{"formula": "Fe3Sn", "sg": "P63/mmc", "xc": "mBEEF", "electronic DOS in a window of about ±0.2 eV centered on the Fermi energy [states/eV per atom]": 0.550, "spin polarisation near the Fermi level [%]": -27.14, "largest single-site spin moment (m_max) [μB]": 2.546, "expt.": "ordered moment = 2.27 μB (single crystal, for Fe, 2 K, SQUID saturation magnetisation per Fe)"}